{"formula": "Tl2HgGeTe4", "sg": "I-42m", "xc": "hybrid DFT (HSE06)", "computed band gap [eV]": 0.41}
{"formula": "PI5Cl3", "sg": "P-1", "xc": "hybrid DFT (HSE06)", "computed band gap [eV]": 2.13}
{"formula": "BeB2CN4", "sg": "I-4", "xc": "hybrid DFT (HSE06)", "computed band gap [eV]": 5.28}
{"formula": "rhombohedral OsKO3", "sg": "R-3, no. 148", "xc": "hybrid DFT (HSE06)", "computed band gap [eV]": 2.10}
{"formula": "tetragonal TiAg2Cl6", "sg": "P42/mnm, no. 136", "xc": "r2SCAN+U+rVV10", "computed band gap [eV]": 1.25}
{"formula": "hexagonal NbScN2", "sg": "P63/mmc, no. 194", "xc": "hybrid DFT (HSE06)", "computed band gap [eV]": 0.42}
{"formula": "rhombohedral CaSiF6", "sg": "R-3, no. 148", "xc": "r2SCAN0", "computed band gap [eV]": 11.39}
{"formula": "rhombohedral C7N", "sg": "R-3m, no. 166", "xc": "DFT (r2SCAN)", "computed band gap [eV]": 0.00}
{"formula": "hexagonal Ru4W3B3", "sg": "P63mc, no. 186", "xc": "DFT (r2SCAN)", "computed band gap [eV]": 0.00}
{"formula": "rhombohedral CoYCl6", "sg": "R3, no. 146", "xc": "r2SCAN+rVV10", "computed band gap [eV]": 1.99}
{"formula": "rhombohedral Mg2Li14Si3", "sg": "R3m, no. 160", "xc": "DFT (PBE)", "computed band gap [eV]": 0.00}
{"formula": "monoclinic Si2H6O2", "sg": "P21, no. 4", "xc": "hybrid DFT (HSE06)", "computed band gap [eV]": 6.95}
{"formula": "monoclinic CuMn2H4As2O10", "sg": "P21/c, no. 14", "xc": "hybrid DFT (HSE06)", "computed band gap [eV]": 2.64}
{"formula": "Mn5P2Te2", "sg": "P-3m1", "xc": "hybrid DFT (HSE06)", "computed band gap [eV]": 1.09}
{"formula": "M'-LuTaO4", "sg": "P2/c", "xc": "DD-r2SCANH with spin-orbit coupling", "computed band gap [eV]": 6.64}
{"formula": "monoclinic AuRbI3", "sg": "C2/m, no. 12", "xc": "hybrid DFT (HSE06)", "computed band gap [eV]": 0.87, "lab value": "band gap 1.11 eV (distorted double perovskite, monoclinic, powder absorption spectroscopy)"}
{"formula": "Cs2ZrF6", "sg": "P-3m1", "xc": "hybrid DFT (HSE06)", "computed band gap [eV]": 9.18}
{"formula": "orthorhombic NaPH2", "sg": "Cmcm, no. 63", "xc": "DFT (r2SCAN)", "computed band gap [eV]": 2.05}
{"formula": "orthorhombic CdNa2O2", "sg": "Ibam, no. 72", "xc": "DFT (PBE)", "computed band gap [eV]": 0.88}
{"formula": "rhombohedral Pb2TlSbTe4", "sg": "R3m, no. 160", "xc": "hybrid DFT (HSE06)", "computed band gap [eV]": 0.49}
{"formula": "monoclinic Ag2K3O4", "sg": "C2/m, no. 12", "xc": "DFT (r2SCAN)", "computed band gap [eV]": 0.89}
{"formula": "orthorhombic TiMgLu2O6", "sg": "Pmc21, no. 26", "xc": "r2SCANh", "computed band gap [eV]": 4.29}
{"formula": "V9O10", "sg": "P-1", "xc": "r2SCAN+U", "computed band gap [eV]": 0.41}
{"formula": "hexagonal SrNaAs", "sg": "P63/mmc, no. 194", "xc": "HSEsol", "computed band gap [eV]": 1.18}
{"formula": "hexagonal CuLuO2", "sg": "P63/mmc, no. 194", "xc": "DD-r2SCANH with spin-orbit coupling", "computed band gap [eV]": 4.50}
{"formula": "rhombohedral Sn5Sb2Te8", "sg": "R-3m, no. 166", "xc": "hybrid DFT (HSE06)", "computed band gap [eV]": 0.29}
{"formula": "orthorhombic NiTaSi2", "sg": "Cmcm, no. 63", "xc": "DFT (PBE)", "computed band gap [eV]": 0.00}
{"formula": "BaPtO3", "sg": "P63mc", "xc": "hybrid DFT (HSE06)", "computed band gap [eV]": 3.73}
{"formula": "orthorhombic KClO4", "xc": "hybrid DFT (HSE06)", "computed band gap [eV]": 7.90, "lab value": "band gap 6.0 eV (approximate value)"}
{"formula": "orthorhombic PbLiOBr", "sg": "Pnma, no. 62", "xc": "hybrid DFT (HSE06)", "computed band gap [eV]": 3.36}
{"formula": "rhombohedral TiAg2Br6", "sg": "R-3, no. 148", "xc": "hybrid DFT (HSE06)", "computed band gap [eV]": 1.99}
{"formula": "tetragonal Sr2BaB2N4", "sg": "I4/mmm, no. 139", "xc": "hybrid DFT (HSE06)", "computed band gap [eV]": 3.08}